DFT results

Within hybrid DFT (HSE06), tetragonal Sr4Hf3O10 (I4/mmm) is found to have a calculated minimum vertical gap between the valence and conduction bands of 5.53 eV. Within r2SCANh, Li3TlO2 (P21/m) is found to have a calculated minimum vertical gap between the valence and conduction bands of 2.31 eV and a crystal density of 5.92 g cm⁻³. orthorhombic FeGaO3 (Pna2_1) was studied in r2SCAN+U, where its calculated minimum vertical gap between the valence and conduction bands equals 2.58 eV. When FeGaO3 (rhombohedral, R3c) is measured, the band gap is 2.26 eV (film, nanostructure, UV-vis absorption). monoclinic RbMn2I3Br2 (C2) was studied in hybrid DFT (HSE06), where its calculated minimum vertical gap between the valence and conduction bands equals 4.66 eV. cubic RbI2Br (P2_13) was studied in hybrid DFT (HSE06), where its calculated minimum vertical gap between the valence and conduction bands equals 2.99 eV. Within DFT (r2SCAN), rhombohedral Na2Mn5Sb4 (R-3m) is found to have a calculated minimum vertical gap between the valence and conduction bands of 0.81 eV. Within hybrid DFT (HSE06), monoclinic ZnHfO2F2 (P2/c) is found to have a calculated minimum vertical gap between the valence and conduction bands of 6.07 eV. Within r2SCANh, CuBS2 (C222) is found to have a calculated minimum vertical gap between the valence and conduction bands of 2.72 eV, a crystal density of 4.09 g cm⁻³ and an energy relative to the most stable decomposition products of 27 meV per atom. Experimentally, CuBS2 (I-42d) has an optical gap of 3.61 eV (at an unstated temperature, by diffuse reflectance, on a powder). Within hybrid DFT (HSE06), rhombohedral Cs2Ta3I6Cl3 (R-3) is found to have a calculated minimum vertical gap between the valence and conduction bands of 1.91 eV and a calculated band gap in the presence of spin-orbit coupling of 1.81 eV. Within hybrid DFT (HSE06), rhombohedral LaMoN3 (R3c) is found to have a calculated minimum vertical gap between the valence and conduction bands of 2.28 eV. Within DFT (r2SCAN), NaAgC2 (P4/mmm) is found to have a calculated minimum vertical gap between the valence and conduction bands of 1.93 eV. Within hybrid DFT (HSE06), monoclinic Ba2HgO2I2 (C2/m) is found to have a calculated minimum vertical gap between the valence and conduction bands of 4.62 eV. Within r2SCANh, rhombohedral Mg3Cd3(BO3)4 (R3) is found to have a calculated minimum vertical gap between the valence and conduction bands of 4.05 eV and a crystal density of 4.25 g cm⁻³. rhombohedral Ba3Lu2O6 (R-3c) was studied in DFT (r2SCAN), where its calculated minimum vertical gap between the valence and conduction bands equals 3.70 eV. orthorhombic Be2P3O6F7 (I2_12_12_1) was studied in hybrid DFT (HSE06), where its calculated minimum vertical gap between the valence and conduction bands equals 8.26 eV. Within hybrid DFT (HSE06), orthorhombic Sb2Si2O7 (Imm2) is found to have a calculated minimum vertical gap between the valence and conduction bands of 5.59 eV, a crystal density of 2.63 g cm⁻³ and an energy relative to the most stable decomposition products of 43 meV per atom.